First-principles data

Within r2SCAN, BaLaIn4 [Pmma] is found to have a volume of 30 Å3/atom.

AuNa<sub>3</sub>O<sub>2</sub> [C2/m] was studied in r2SCAN, where its ΔH<sub>f</sub> equals -1.2 eV per atom.

melanothallite (Cu<sub>2</sub>OCl<sub>2</sub>) was studied in r2SCAN+rVV10, where its volume equals 17 Å3/atom. As measured, it has a volume of 17.38 Å³/atom (diffraction).

Within r2SCAN, ZrInKS<sub>4</sub> [P2<sub>1</sub>/m] is found to have a magnetic moment of 0.0 μB/atom.

Within HSE06, AuRb<sub>4</sub>I<sub>3</sub> [I4/mmm] is found to have a calculated bandgap of 4.2 eV.

V<sub>5</sub>F<sub>12</sub> [P312] was studied in r2SCAN+U, where its density ρ equals 3.92 g cm⁻³ and its Fermi-level density of states equals 0.52 per eV per atom.

orthorhombic barium indate was studied in PBE, where its calculated smallest valence-to-conduction band separation at the same k-point equals 0.98 eV. When Ba2In2O5 (Ima2) is measured, the optical gap is 2.94 eV (at an unstated temperature, by diffuse reflectance spectroscopy, on a polycrystal).

cesium dichlorobromide [Pa-3] was studied in r2SCAN, where its volume equals 39 Å3/atom.